DFT results

crystal, symmetry, theory, result, observed
AlGa₆La₂, "P-3m1, no. 164", DFT-r2SCAN, Ga NQCC (absolute value) 24.1 MHz; highest Ga NQR frequency 13.9 MHz; electric field gradient Vzz at Al -0.81 ×10²¹ V/m²; EFG asymmetry (Al) 0.00; Al NQCC (absolute value) 2.88 MHz; highest Al NQR frequency 0.864 MHz, -
Cu2P7, C2/m, DFT-r2SCAN, hole mass 21° off the c-axis 0.41 m_e; hole effective mass at 21° from the normal to the bc plane 0.72 m_e; effective mass of holes in the b direction 0.78 m_e, -
Bi₂FeSc₆, "P-62m, no. 189", DFT-r2SCAN, G 43.1 GPa; Young's modulus 107 GPa; ν 0.24; density 5.94 g/cm³; hydrostatic bulk modulus 68.7 GPa; Ranganathan–Ostoja-Starzewski anisotropy index 0.35, -
USbS, "P4/nmm, no. 129", DFT-r2SCAN, magnetisation μ0M 0.44 T; spin polarization at the Fermi level 73 %, -
C₁₉H₁₄Cl₃N₂ORh, "P-1, no. 2", r2SCAN+rVV10, distance between the nearest hydrogen and carbon atoms 1.08 angstrom; distance between the nearest carbon and oxygen atoms 1.15 angstrom; distance between the nearest nitrogen and carbon atoms 1.32 angstrom; NN C–C separation 1.37 angstrom; distance between the nearest carbon and chlorine atoms 1.77 angstrom; distance between the nearest rhodium and carbon atoms 1.82 angstrom, -
Zn₅TiSc₄, "P4/mmm, no. 123", DFT-r2SCAN, bulk resistivity times mean free path along the axis where the product is largest 16.7 ×10⁻¹⁶ Ω m², -
NiLi₃OF₃, "P4/mmm, no. 123", r2SCAN+U, effective mass of electrons 15.00 m_e, -
ReMgSr₂N₄, "P2₁/m, no. 11", DFT-r2SCAN, mean atoms-in-molecules (AIM) charge on Sr 1.47 e; mean atoms-in-molecules (AIM) charge on Mg 1.68 e; mean atoms-in-molecules (AIM) charge on Re 2.00 e; mean atoms-in-molecules (AIM) charge on N -1.66 e, -
Fr₂B₂S₅, "Cmcm, no. 63", r2SCAN+rVV10, volume per atom 30.9 Å³/atom, -
TaCa₂K₃O₆, "C2/m, no. 12", DFT-r2SCAN, hull distance 0.0 meV per atom; cohesive energy Ec 5.36 eV per atom; density 4.40 g/cm³; formation energy with SOC -2.715 eV per atom, -
Sn₂BaTl₂S₄, "C2/m, no. 12", DFT-r2SCAN, r²SCAN bandgap excluding SOC 0.68 eV, -
Rh₄ScLa₂P₃, "P-4m2, no. 115", DFT-r2SCAN, "ε″ (interband, 3 eV) 16; ε″ (interband, 5 eV) 9.5", -
Nb₃YbO₆, "P6₃22, no. 182", DFT-r2SCAN, largest sphere-integrated spin magnetic moment 0.58 μB; splitting between spin-up and spin-down bands averaged over the top 1 eV of filled states 0.008 eV; mean spin splitting ⟨ΔEs⟩ of the empty bands (lowest 1 eV) 0.004 eV; maximal spin polarization P of the charge current 0.0 %; energy of the lowest competing magnetic order relative to the lowest altermagnetic order -0.1 meV per magnetic atom, -
La2Au6Si3, P-62m, DFT-r2SCAN, bulk modulus 105 GPa, -
Y4MgV3O12, P-1, r2SCAN+U, bulk-to-shear modulus ratio 2.03; vl 7.56 km/s; transverse acoustic velocity 4.12 km/s; Debye sound velocity vD 4.60 km/s; T_Debye 612 K; κ_min 1.8 W/(m K), -
YbCoB5O10, P21/c, r2SCAN+U, separation of the two highest valence bands in the VBM spin channel 0.00 eV, -
TlAgCuBr3, P21/m, r2SCAN + SOC, valence-band spin splitting 0.00 meV; linear-in-k valence-band spin-splitting parameter 0.00 eV Å; conduction-band spin splitting 0.00 meV; spin-splitting strength α in the conduction band 0.00 eV Å, -
MgPbNa₂F₆, "R3, no. 146", r2SCAN + SOC, SOC-corrected r2SCAN band gap 4.82 eV, -
Ni₂YP₂, "P4/nmm, no. 129", DFT-r2SCAN, Y-4d N(EF) per eV per Y atom 0.26; Ni-3d N(EF) per eV per Ni atom 0.37; P-3p N(EF) per eV per P atom 0.19, -
Sn₂Ti₂ZnO₇, "C2/c, no. 15", r2SCAN+rVV10, mdh* 2.7 m_e; effective valence band density of states (300 K) 1.1e+20 per cm³; splitting of the top two valence bands 0.17 eV, -
MgRuPt6, C2/m, DFT-r2SCAN, N(EF) including spin-orbit coupling 1.02 per eV per atom; cohesive energy Ec including the spin-orbit interaction 5.08 eV per atom, -
CdPuO2(TeO3)2, C2/m, r2SCAN+rVV10, "in-plane hole effective mass m*h,∥ 6.6 m_e; mdh* 6.4 m_e; effective valence band density of states (300 K) 4.1e+20 per cm³; separation of the two highest valence bands in the VBM spin channel 0.00 eV; energy distance to the opposite-spin VBM 0.02 eV", -
columbite-type zinc metavanadate, -, r2SCAN + SOC, SOC-corrected r2SCAN band gap 2.45 eV, "ZnV2O6 (C2/m): band gap 2.09 eV (powder, diffuse reflectance)"
SiAsCl, R3m, r2SCAN+rVV10, m*_DOS (electrons) 1.7 m_e; electron effective density of states (Nc) at 300 K 5.4e+19 per cm³; energy separation between the two lowest conduction bands 0.46 eV; effective mass of holes 0.52 m_e; mdh* 1.8 m_e; effective valence band density of states (300 K) 6.3e+19 per cm³, -